First-principles data

PET-OMAD-S (machine-learned potential) run on 3R-copper(I) gallium oxide finished: bulk modulus K = 162 GPa; vs expt.: bulk modulus 202 GPa (delafossite, powder)